Compound	Symmetry	Case	Theory	Remark	Cell volume per atom [Å3/atom]	measured
BaCO₃	R3m, rhombohedral	-0.5% biaxial strain in the (0001) plane	rev-vdW-DF2	-	15	unstrained BaCO3 (Pnma): volume = 15.19 Å³/atom (diffraction)
MgCuF₄	P2₁/c, monoclinic	-	HISS	-	11	-
ordered RuCuZn₁.₅Cd₀.₅	Fmmm, orthorhombic	+2% biaxial strain in the (001) plane	r²SCAN+SOC	-	14	-
Y₄BiAsO₄	Cmmm, orthorhombic	-	HSE12s	-	19	-
CoInSi	P2₁/m, monoclinic	-	r²SCAN+rVV10	-	15	-
Fr₂MnI₂Cl₄	I4/mmm, tetragonal	-1% biaxial strain in the (001) plane	DFT-r2SCAN	-	35	-
ZrRhPt	P6₃/mmc, hexagonal	-	DFT-HSE06	-	16	-
ordered Hf₀.₂₅Zr₀.₅Ti₀.₂₅O₂	I4̄2m, tetragonal	+2% biaxial strain in the (001) plane	DFT-HSE06	-	11	-
BeGa₂Te₃Se	P1, triclinic	-	DFT-HSE06	-	27	-
Ag₂CdSnS₂Se₂	C2, monoclinic	-	DFT-PBEsol	-	25	-
Ga₂AlN₃	Imm2, orthorhombic	+1% biaxial strain in the (001) plane	DFT-PBEsol	-	11	-
Hf₂S	P6₃/mmc, hexagonal	-2.4% biaxial strain in the (10-10) plane	HSE12s+SOC	-	19	-
IBr₃	P1̄, triclinic	at 2 GPa	rVV10	-	31	-
SrCoCu2O4	P4/mmm	-	DFT-r2SCAN	doubtful	13	-
TiPt₂Se₆	P3̄m1, trigonal	-	HSE06+D3(BJ)	-	20	-
ZnSiPSb	I2₁2₁2₁, orthorhombic	-	DFT-HSE06	-	23	-
chalcopyrite LiInS2	I-42d	-	HSEsol+SOC	-	22	LiInS2 (Pna21): volume = 22.43 Å³/atom (diffraction)
BaWO3	Pm-3m	-	DFT-r2SCAN	-	13	-
Sr₂OTe	P4/nmm, tetragonal	-	MACE-MPA-0 (machine-learned potential)	-	28	-
M'-type LuTaO₄	-	-	MACE-MPA-0+D3(BJ) (machine-learned potential)	-	12	volume = 11.92 Å³/atom (diffraction)
ZrNbAl₄	F4̄3m, cubic	+1% biaxial strain in the (001) plane	DFT-HSE06	-	17	-
VTi₃C₂Si₂	Pmm2, orthorhombic	-	SOGGA	-	13	-
ordered Ge₀.₂₅Si₀.₇₅	R3m, rhombohedral	+0.8% biaxial strain in the (0001) plane	DFT-PBEsol	-	21	-
IrPt₄Al₅	P4/m, tetragonal	-	TM	-	14	-
ordered Mg₀.₅Cd₀.₅S	R3̄m, rhombohedral	-	PET-OMAD-S (machine-learned potential)	-	24	-
Y₃PdGa₂	P4/mmm, tetragonal	-	PET-OMat-S (machine-learned potential)	-	23	-
hexagonal Y₂O₃	P3̄m1, trigonal	at 8 GPa	DFT-r2SCAN	-	13	Y2O3 (Ia-3) at ambient pressure: volume = 14.81 Å³/atom (diffraction)
LiAg₂NbSe₄	P4̄2m, tetragonal	-	DFT-r2SCAN	-	30	-
ordered Hg₂Se₀.₅S₀.₅Po	I4̄, tetragonal	-	PET-MAD-S 1.6+D3(BJ) (machine-learned potential)	-	32	-
WPt2Cu	Cmmm	-	DFT-HSE06	-	14	-
rhombohedral NiF₃	R3̄c, rhombohedral	-	optPBE-vdW	-	11	-
Li₂CuBiS₄	I4̄2m, tetragonal	-	r²SCAN+SOC	-	21	-